Computed values

Ba1 O7 Si2 Zn2 (space group Cmcm), Hg substituting for Zn (HgZn), 25% Hg / DD-r²SCANH / theoretical widest gap in the density of states around EF: 6.251 eV / theoretical energy gap between occupied and unoccupied states: 6.251 eV
Al4 Ga1 In1 Sb6 (space group Pm) / HISS / theoretical widest gap in the density of states around EF: 1.622 eV / theoretical energy gap between occupied and unoccupied states: 1.622 eV
YVO4 (space group I41/amd), Ge substituting for O, 1 in 24 / HSE06 / theoretical widest gap in the density of states around EF: 1.661 eV / theoretical energy gap between occupied and unoccupied states: 1.661 eV / net spin magnetic moment per cell: 2 μ_B / max. atomic spin moment ms: 0.740 μ_B; vs lab value: undoped YVO4 (zircon, I41/amd): band gap 3.8 eV (single crystal, optical absorption and reflectance)
Cd3 Cs1 Li1 O4 (space group Cm) / HSE06 / theoretical widest gap in the density of states around EF: 2.280 eV / theoretical energy gap between occupied and unoccupied states: 2.280 eV
CsKPdH4 (space group I-4m2), neutral H interstitial, 56-atom cell / PBEsol0 / theoretical widest gap in the density of states around EF: 2.508 eV / theoretical energy gap between occupied and unoccupied states: 2.508 eV / net spin magnetic moment per cell: 1 μ_B / max. atomic spin moment ms: 0.342 μ_B
Ba3V2O8 (space group R-3m) / DD-r²SCANH / theoretical widest gap in the density of states around EF: 6.801 eV / theoretical energy gap between occupied and unoccupied states: 6.801 eV; vs lab value: band gap 3.8 eV (powder, diffuse reflectance)
Zn2SnSiN4 (space group Pmn21), Ga substituting for Si, 1 in 4 / HSE06 / theoretical widest gap in the density of states around EF: 2.325 eV / theoretical energy gap between occupied and unoccupied states: 0.000 eV
BiSO (space group I4/mmm), neutral O vacancy, 30-atom cell / LDA / theoretical widest gap in the density of states around EF: 0.332 eV / theoretical energy gap between occupied and unoccupied states: 0.332 eV